Computed values

Task: estimate the PBEsol+U result for chromatite (CrCaO4).
Answer: atomic volume 13.5 A^3/atom
In experiments on it, the volume is 13.89 Å³/atom (diffraction).

Task: estimate the PET-OMat-S (machine-learned potential) result for tetragonal Ga3Fe (space group P42/mnm, no. 136).
Answer: atomic volume 16.1 A^3/atom
When Ga3Fe (P42/mnm) is measured, the volume is 16.07 Å³/atom (diffraction).

Q: What does PBE+D4 give for tetragonal Cs2BrI (space group P4/mmm, no. 123)?
A: The atomic volume is 45.3 A^3/atom.

Q: What does MACE-MPA-0 (machine-learned potential) give for La2ScAlO6 (space group R-3)?
A: The atomic volume is 12.2 A^3/atom.

Task: estimate the DFT-PBEsol result for Ru3Ga (space group P63/mmc).
Answer: atomic volume 13.5 A^3/atom

Task: estimate the DFT (LDA) result for CrI2 (space group Cmc21) (remark: doubtful).
Answer: atomic volume 29.6 A^3/atom
As measured, it has a volume of 33.43 Å³/atom (diffraction).

Task: estimate the PBE+SOC result for K2ICl (space group P4/mmm).
Answer: atomic volume 40.0 A^3/atom

Task: estimate the Tersoff (force field) result for rhombohedral SiGe7 (space group R3, no. 146).
Answer: atomic volume 20.6 A^3/atom